DFT results

Calculations on Ca2La2O5 in C2/m with DFT (r2SCAN) yield an average volume per atom of 16 Å^3/atom.
With DFT (r2SCAN), we obtain for Cs₃SI in Cmcm, no. 63 an average volume per atom of 52 Å^3/atom.
With r2SCAN+rVV10, we obtain for ordered ZnSnAs₁.₅P₀.₅ in C2, no. 5 an average volume per atom of 24 Å^3/atom.
Calculations on yttrium copper selenide (YCuSe₂) in P3m1, no. 156 with r2SCAN+rVV10 yield an average volume per atom of 23 Å^3/atom.
With DFT (r2SCAN), we obtain for the Mo-Ni-Pt compound Mo₂NiPt₃ in Cm, no. 8 an average volume per atom of 14 Å^3/atom.
Calculations on Sr₂AlRu₂VO₁₀ in C2, no. 5 with DFT (r2SCAN) yield an average volume per atom of 13 Å^3/atom.
With DFT (r2SCAN), we obtain for Sc3Co3Ga2Sn in P-62m an average volume per atom of 17 Å^3/atom.
Calculations on NbOF in P1̄, no. 2 with DFT (r2SCAN) yield an average volume per atom of 13 Å^3/atom.
Calculations on tantalum cobalt boride (TaCo₃B₂) in R3̄m, no. 166 with DFT (r2SCAN) yield an average volume per atom of 10 Å^3/atom.
Calculations on yttrium boride (Y₆B) in Cmcm, no. 63 with DFT (r2SCAN) yield an average volume per atom of 29 Å^3/atom.
With DFT (r2SCAN), we obtain for sodium rhodium niobium oxide (NaRh₂NbO₆) in P2₁2₁2₁, no. 19 an average volume per atom of 11 Å^3/atom.
With r2SCAN+rVV10, we obtain for Mg₂VSe₄F in Pm, no. 6 an average volume per atom of 20 Å^3/atom.
With DFT (r2SCAN), we obtain for barium samarium magnesium nitride (Ba₂SmMgN₃) in C2/m, no. 12 an average volume per atom of 21 Å^3/atom.
With r2SCAN+rVV10, we obtain for FeP₃N₆ in I4̄2d, no. 122 an average volume per atom of 11 Å^3/atom.
With DFT (r2SCAN), we obtain for ZnSi₂O₅ in Pc, no. 7 an average volume per atom of 13 Å^3/atom.
Calculations on the V-Mn-In compound VMnIn₂ in P4/mbm, no. 127 with DFT (r2SCAN) yield an average volume per atom of 19 Å^3/atom.
Calculations on lanthanum gold indium oxide (LaAu₂InO₄) in Pbcn, no. 60 with DFT (r2SCAN) yield an average volume per atom of 17 Å^3/atom.
With DFT (r2SCAN), we obtain for Zn₅MnO₅(OH)₆F in P3m1, no. 156 an average volume per atom of 10 Å^3/atom.
Calculations on Pb2OI2 in C2/m with r2SCAN+rVV10 yield an average volume per atom of 34 Å^3/atom.
Calculations on BaGa3SbO5 in Pm with DFT (r2SCAN) yield an average volume per atom of 17 Å^3/atom.
With r2SCAN+rVV10, we obtain for CoHfS3 in C2/m an average volume per atom of 20 Å^3/atom.
Calculations on the V-W-Cr compound VWCr₂ in Cmme, no. 67 with DFT (r2SCAN) yield an average volume per atom of 14 Å^3/atom.
Calculations on indium niobium oxide (InNbO₃) in Pca2₁, no. 29 (non-spin-polarized) with DFT (r2SCAN) yield an average volume per atom of 15 Å^3/atom.
With r2SCAN+U, we obtain for manganese tungsten oxide (Mn₂WO₆) in P321, no. 150 an average volume per atom of 11 Å^3/atom.
Calculations on nickel indium oxide (Ni₂In₂O₅) in P1, no. 1 with r2SCAN+U yield an average volume per atom of 11 Å^3/atom.
Calculations on MgAl₂(CN₂)₄ in R3̄m, no. 166 with r2SCAN+rVV10 yield an average volume per atom of 11 Å^3/atom.
With DFT (r2SCAN), we obtain for GeW₂O₇ in P1̄, no. 2 an average volume per atom of 13 Å^3/atom.
With DFT (r2SCAN), we obtain for Ba₄Mn₂TiSbO₁₁ in I4₁md, no. 109 an average volume per atom of 14 Å^3/atom.
Calculations on strontium chromium tin arsenide (SrCrSnAs₂) in Pbcm, no. 57 with DFT (r2SCAN) yield an average volume per atom of 24 Å^3/atom.
Calculations on KFeCrV₂O₈(OH) in P2₁/m, no. 11 with DFT (r2SCAN) yield an average volume per atom of 13 Å^3/atom.
With DFT (r2SCAN), we obtain for barium strontium aluminum nitride (Ba₂SrAl₂N₄) in P2₁/c, no. 14 an average volume per atom of 17 Å^3/atom.
With r2SCAN+rVV10, we obtain for P₂Se₅ in P1̄, no. 2 (non-spin-polarized) an average volume per atom of 27 Å^3/atom. Experiment gives P2Se5 (P21/c) a volume of 26.97 Å³/atom (295 K, diffraction).